Simulation summary

In₄N₃Sb (space group R3m, No. 160) | GGA-PBEsol | DOS near EF (about ±0.2 eV) 0.210 states/eV per atom
AlB3SbAs3 (space group Pm) | GGA-PBEsol | directionally averaged hole effective mass (harmonic mean) 0.279 m_0 | Voigt–Reuss–Hill shear modulus 79.86 GPa | VRH Young's modulus 191.6 GPa | Poisson's ratio (Voigt–Reuss–Hill average) 0.199 | empirically estimated Vickers hardness 12.06 GPa
NbAl (space group Fd-3m), on the lattice of WAl | r²SCAN (remark: doubtful: two programs disagree under PBEsol) | bulk resistivity at room temperature 16.9 μΩ cm
HfPtGa (space group P6₃/mmc, No. 194) | optB88-vdW (remark: without LO-TO splitting) | highest-frequency Γ mode without LO–TO splitting 238 cm-1
LiSi₂P₃ (space group Imm2, No. 44) | r²SCAN | directionally averaged hole effective mass (harmonic mean) 0.589 m_0
YRu2P2 (space group I4/mmm) | LDA (remark: doubtful: it includes the strain energy of another functional's geometry) | E_f -1.10 eV/atom
ZrTi₅N₆ (space group P4/mmm, No. 123) | GGA-PBEsol | volume per atom 9.8 Å^3/atom
ordered LiGaSe₀.₅S₁.₅ (space group C2, No. 5) | HSE06 | E_f -1.13 eV/atom
CaCuO2 (space group P4/mmm), -1% uniaxial strain along [100] | r²SCAN (remark: without LO-TO splitting) | highest-frequency Γ mode without LO–TO splitting 634 cm-1; vs experiment: CaCuO2 (infinite-layer, P4/mmm): highest zone-centre phonon 573 cm⁻¹ (film, 300 K, infrared reflectivity)
Ag₁₀InSn (space group C2/m, No. 12), -1.5% equibiaxial strain in (001) | r²SCAN (remark: doubtful) | energy difference ΔE with respect to the unstrained lattice 1.466 meV atom⁻¹
ZrAuAl (space group P63mc), on the lattice of ZrAuGa | GGA-PBEsol | DOS near EF (about ±0.2 eV) 0.305 states/eV per atom | free-carrier plasma energy averaged over all directions 2.330 eV | Drude ħω_p (ab-plane component) 2.498 eV | unscreened plasma frequency along c 1.951 eV | orientation-averaged ρλ product 34.17 10⁻¹⁶ Ω m² | ab-plane ρ × λ 32.95 10⁻¹⁶ Ω m²
MoFe₃Si₂ (space group P4/mmm, No. 123), -0.8% axial strain in the [001] direction | LDA | volume per atom 10.8 Å^3/atom
zinc-blende CdTe, +3% axial strain in the [110] direction | GGA-PBEsol | volume per atom 34.5 Å^3/atom; vs experiment: unstrained CdTe (F-43m): volume 34.01 Å³/atom (diffraction)
Ca₂PbBr₆ (space group C2/m, No. 12) | RS-DDH+SOC | computed band gap 4.58 eV
Pb₂SiC (space group P3m1, No. 156) | PET-MAD-S 1.6 (machine-learned potential) | volume per atom 21.4 Å^3/atom
MgAu₂SnTe₄ (space group I-4, No. 82) | SevenNet-l3i5 (machine-learned potential) | K0 44 GPa
Ba2AsPS6 (space group R3) | MACE-MPA-0+D3(BJ) (machine-learned potential) (remark: doubtful) | lowest q = 0 optical phonon frequency ν_opt (minus sign if imaginary) -45.34 cm-1
BaHgSe2 (space group Amm2), +2% uniaxial strain along [100] | HSE06 | computed band gap 1.85 eV; vs experiment: unstrained BaHgSe2 (Pmc21): band gap 1.56 eV (optical diffuse reflectance spectroscopy)
Ti₂HfSn (space group Cmcm, No. 63) | optPBE-vdW | DOS near EF (about ±0.2 eV) 0.756 states/eV per atom
CaIrO3-type MgGeO₃, -1% equibiaxial strain in (100) | CHGNet 0.3.0 (machine-learned potential) | energy difference ΔE with respect to the unstrained lattice 2.064 meV atom⁻¹ | mean in-plane normal stress in the tension-positive convention -3.477 GPa
TiTa₃Nb₂C₆ (space group P3m1, No. 156) | MACE-MPA-0 (machine-learned potential) | Voigt–Reuss–Hill shear modulus 201.5 GPa | VRH Young's modulus 504.6 GPa | elastic stiffness coefficient c11 593.6 GPa | elastic stiffness coefficient c12 194.1 GPa | elastic stiffness coefficient c13 227.1 GPa | elastic stiffness coefficient c33 569.9 GPa
Mo₆RuAg (space group Pm-3, No. 200) | GGA-PBEsol | lowest q = 0 optical phonon frequency ν_opt (minus sign if imaginary) 92.50 cm-1
Rb₆OTe₂ (space group P-3m1, No. 164), at the lattice parameters of Cs₆OTe₂ | r²SCAN+D3(BJ)-ATM | mean high-frequency relative permittivity 3.638 | mean long-wavelength refractive index 1.907
LiYTe₂ (space group P-3m1, No. 164) | SCAN+rVV10 | E_f -1.48 eV/atom
MgSc₂Zr (space group P4/mmm, No. 123) | r²SCAN | volume per atom 23.8 Å^3/atom
MoTiSiGe₃ (space group C2, No. 5) | r²SCAN | length of lattice vector a 4.840 Å | b 8.612 Å | lattice parameter c 4.958 Å | density 7.174 g/cc | mean nearest-neighbour (NN) spacing 2.562 Å | average distance between Mo and its 14 nearest neighbours 2.899 Å
La₃YIn₄S₁₂ (space group Pm, No. 6) | r²SCAN+SOC (remark: doubtful: the cell and its end members may not have kept one structure) | ΔE_mix vs. Pnma YInS₃ and Pnma LaInS₃ 2.755 meV atom⁻¹
BaIn₂ (space group Fd-3m, No. 227) | r²SCAN | volume per atom 31.2 Å^3/atom
Rb₂Cd₂SnTe₄ (space group C2/m, No. 12) | PET-MAD-S 1.6 (machine-learned potential) | K0 19 GPa
Mg₃CdHg₂Se₂Te₄ (space group P1, No. 1) | HSE06 | E_f -0.78 eV/atom
Ta₂PdSi₂ (space group Immm, No. 71) | HSE06 (remark: without LO-TO splitting) | highest-frequency Γ mode without LO–TO splitting 506 cm-1
MgSnTe₂ (space group P3m1, No. 156) | WC | directionally averaged hole effective mass (harmonic mean) 0.573 m_0